TiSiC2 in R3m by PET-OMat-S+D3(BJ) (machine-learned potential) → lowest zone-center optical phonon frequency (negative if imaginary) 145.9 1/cm
cubic aluminum in I-43d, no. 220 by SevenNet-l3i5 (machine-learned potential) → volume 17.8 Å³ per atom; vs measured: Al (Fm-3m): volume = 16.60 Å³/atom (diffraction)
Pt2RhCu9 in P4/mmm by optB86b-vdW (remark: doubtful: it includes the strain energy of another functional's geometry) → heat of formation -0.07 eV per atom
trigonal Ge5Si in P3m1, no. 156, at 1.5 GPa by PET-OMat-S (machine-learned potential) → lowest zone-center optical phonon frequency (negative if imaginary) 54.36 1/cm
trigonal InAl2P2As in P3m1, no. 156 by PBE+D3(BJ) → electron band mass 0.36 mₑ
InScS3 in P63/mmc by SevenNet-0 (machine-learned potential) → lowest zone-center optical phonon frequency (negative if imaginary) 39.52 1/cm
tetragonal MgPbO2 in P4/nmm, no. 129, +1.6% uniaxial strain along [001] by DFT-PBEsol → calculated band-gap energy 1.78 eV
W6AlSiC4 in P-6m2 by PET-MAD-S 1.6 (machine-learned potential) → volume 12.1 Å³ per atom
trigonal Mg5ZnO6 in P31m, no. 157 by rigid-ion Morse (force field) → volume 12.0 Å³ per atom
hexagonal MnNiP in P-62m, no. 189, +0.8% biaxial strain in the (0001) plane by PET-OMat-S (machine-learned potential) → elastic strain energy 1.027 meV atom⁻¹, ⟨σ∥⟩ (tension positive) 1.849 GPa
hexagonal La2CrN2O2 in P-6m2, no. 187, at 3 GPa by MS2 → calculated band-gap energy 0.00 eV
cubic indium in I-43d, no. 220, -2% biaxial strain in the (001) plane by DFT-r2SCAN (remark: doubtful: the k-mesh, or the interpolation on it, may be too coarse) → N(E) within ~0.2 eV of EF 0.466 states/eV per atom